Simulation summary

## Bi₂SbS₂ in C2/m, +4.5% biaxial strain in the (001) plane
HSE06 results
maximum first-shell bond length around antimony: 3.915 Å
strain perpendicular to the (001) plane: -3.397 %

## C10H6O6 in C2/c, at 1 GPa
r²SCAN+D3(BJ) results
mean atomic volume: 9.2 Å³/atom
expt.: C10H6O6 (C2/c) at ambient pressure: volume 10.47 Å³/atom (296 K, diffraction)

## BaSrAgSb in F-43m, on the lattice of BaSrAgBi
HLE17 results
remark: doubtful
calculated minimum vertical band gap: 0.969 eV

## C12H9NOS2 in P21/c, at 1 GPa
r²SCAN+D3(BJ) results
a-axis length: 6.737 Å
length of lattice vector b: 6.902 Å
unit cell dimension c: 21.55 Å
mass density: 1.641 g/cm³
mean nearest-neighbour (NN) spacing: 1.203 Å
shortest center-to-vertex distance in the H coordination polyhedron: 1.074 Å

## MgAg2GeTe4 in Fmm2
AM05 results
remark: doubtful: the gap is so narrow that the bands may be crossed or inverted
calculated band-gap energy: 0.05 eV

## Lu₃Sc₃P₂As₃Sb in Cm
PET-MAD-S 1.6 (machine-learned potential) results
lowest Γ-point phonon frequency excluding acoustic modes (imaginary reported as negative): 72.53 1/cm

## Hf₂VTiO₈ in C222
PET-OMat-S (machine-learned potential) results
remark: without LO-TO splitting
top zone-centre optical mode: 827 1/cm

## K2NiF4-type barium orthostannate
HSE06 results
bulk modulus K: 109 GPa